monoclinic V2TcO5 [C2/c] was studied in r2SCAN+U (remark: the magnetic order is undecided), where its net magnetic moment equals 0.00 μB per atom.
orthorhombic Sc2VSi2 [Immm] was studied in DFT (PBE), where its net magnetic moment equals 0.49 μB per atom.
Within r2SCAN meta-GGA, tetragonal Na5Au3 [I4/mcm] is found to have a theoretical band gap of 0.00 eV.
Within r2SCAN+rVV10, Ta3PoI7 [P3m1] is found to have a density of 7.59 g/cm³, an energy above competing phases of 3 meV/atom and a cohesive energy of 3.92 eV/atom.
Within the RPA on formation and cohesion (on PBEsol's orbitals), AuCu3-type YIn3 [Pm-3m] is found to have a cohesive energy by the RPA of 3.27 eV per atom.
Within r2SCAN+U, Li3Fe2O5 [P1] is found to have a formation energy of -1.82 eV per atom.
orthorhombic CsLiNpSe2S [Cmcm] was studied in r2SCAN meta-GGA, where its volume equals 29.3 Å³ per atom.
monoclinic Li2PdCl4 [C2/m] was studied in HSEsol, where its net magnetic moment equals 0.00 μB per atom.
Within r2SCAN meta-GGA, MnCoGeSi [P21] is found to have a density of 7.39 g/cm³, a cohesive energy of 4.28 eV/atom and a states at Fermi level of 0.41 per eV per atom.
trigonal MnRe2O8 [P-3m1] was studied in r2SCAN meta-GGA, where its largest atomic moment equals 4.11 μB, its magnetisation equals 0.00 T and its lead of parallel spins over the best other order equals -7 meV per magnetic atom.
Within DFT (PBE), orthorhombic YBO3 [Pnma] is found to have a volume of 10.9 Å³ per atom. When YBO3 (Cmcm) is measured, the volume is 10.89 Å³/atom (diffraction).
tetragonal LiFeO2 [P-421m] was studied in r2SCAN+U, where its net magnetic moment equals 0.00 μB per atom.
Within r2SCAN meta-GGA, FeIrSbO6 [P-421m] is found to have a largest altermagnetic splitting of 0.40 eV, a mean altermagnetic splitting of 0.075 eV and a lead of the best altermagnetic order over the best other of 7.1 meV per magnetic atom.
alpha-FeO(OH) was studied in r2SCAN+rVV10, where its bulk modulus equals 124 GPa. In experiments on it, the bulk modulus is 129 GPa (goethite, powder, 298 K, synchrotron XRD).
spinel Lu2MnSe4 was studied in r2SCAN meta-GGA, where its density equals 6.45 g/cm³, its energy above competing phases equals 1 meV/atom and its cohesive energy equals 4.91 eV/atom.
LiCuI2 [P3m1] was studied in HSE06 hybrid DFT, where its theoretical band gap equals 3.25 eV.
Within r2SCAN meta-GGA, orthorhombic MnNiGe [Pnma] is found to have a formation energy of -0.32 eV per atom.
trigonal Gd2CHF [P3m1] was studied in r2SCAN meta-GGA, where its net magnetic moment equals 0.00 μB per atom.
Within r2SCAN+rVV10, Gd2NiSb4 [P-4m2] is found to have a density of 8.18 g/cm³, an energy above competing phases of 14 meV/atom, a cohesive energy of 4.37 eV/atom and a states at Fermi level of 0.43 per eV per atom.
trigonal LiTlF4 [P3] was studied in r2SCAN meta-GGA, where its formation energy equals -2.37 eV per atom.
tetragonal Rb3CuO2 [P42/mnm] (start: r²SCAN) was studied in G0W0@r2SCAN, where its least direct gap by G0W0 from r2SCAN equals 3.32 eV and its excess of the least direct gap over the band gap by G0W0 from r2SCAN equals 0.00 eV.
hexagonal Cs2Pt [P63/mmc] was studied in HSE06 hybrid DFT, where its theoretical least direct gap equals 2.59 eV.
Within r2SCAN+U, trigonal MgMnTeO6 [P312] is found to have a density of 5.18 g/cm³ and an energy above competing phases of -17 meV/atom.
Within r2SCAN meta-GGA, Y2NbBe4S [R-3m] is found to have a density of 4.48 g/cm³, an energy above competing phases of -3 meV/atom, a cohesive energy of 4.83 eV/atom and a states at Fermi level of 0.32 per eV per atom.
Within r2SCAN meta-GGA, hexagonal LuHg2 [P6/mmm] is found to have a formation energy of -0.37 eV per atom.
BaSn2Br6 [P-31m] was studied in HSEsol, where its formation energy equals -1.30 eV per atom.
cubic LiMgPtSn [F-43m] was studied in DFT (PBE), where its bulk modulus equals 87 GPa.
Within r2SCAN meta-GGA, VTc2Rh [Pmm2] is found to have a density of 10.47 g/cm³, a cohesive energy of 5.79 eV/atom and a states at Fermi level of 0.92 per eV per atom.
Mn3Ir [P63/mmc] was studied in r2SCAN meta-GGA, where its density equals 10.49 g/cm³, its energy above competing phases equals 28 meV/atom, its cohesive energy equals 4.54 eV/atom and its states at Fermi level equals 0.51 per eV per atom. Experimentally, Mn3Ir (L12 (AuCu3 type), Pm-3m) has a density of 11070 kg/m³.
Within r2SCAN meta-GGA, hexagonal ScNi4Be [P6/mmm] is found to have a theoretical band gap of 0.00 eV.
Within r2SCAN+rVV10, tetragonal LiTiF5 [P4/n] is found to have a volume of 12.0 Å³ per atom.
Within PBEsol+U+V (U and V by linear response), tetragonal MnVO4 [I41md] (element: V) is found to have a largest moment of an atom by PBEsol+U+V of 2.80 μB.